Benchmark for SrZnO2 (Pnma)

Volume
- lab: 13.90 Å³/atom (diffraction)
- calculated, PET-OMAD-S (machine-learned potential): 13.53 Å³/atom
- calculated, r2SCAN+D4: 13.62 Å³/atom
- calculated, SevenNet-0 (machine-learned potential): 14.28 Å³/atom
- calculated, PET-MAD-S 1.6+D3(BJ) (machine-learned potential): 13.53 Å³/atom
- calculated, HSE06: 13.8 Å³/atom
- calculated, PBE0: 13.79 Å³/atom
- calculated, r²SCAN: 13.75 Å³/atom
- calculated, GGA-PBE: 14.2 Å³/atom
- calculated, SevenNet-0+D3(BJ) (machine-learned potential): 13.83 Å³/atom
- calculated, MACE-MPA-0 (machine-learned potential): 14.28 Å³/atom
- calculated, GGA-PBEsol: 13.52 Å³/atom
- calculated, LDA: 12.59 Å³/atom
- calculated, PET-OMat-S+D3(BJ) (machine-learned potential): 13.86 Å³/atom
- calculated, PET-OMat-S (machine-learned potential): 14.28 Å³/atom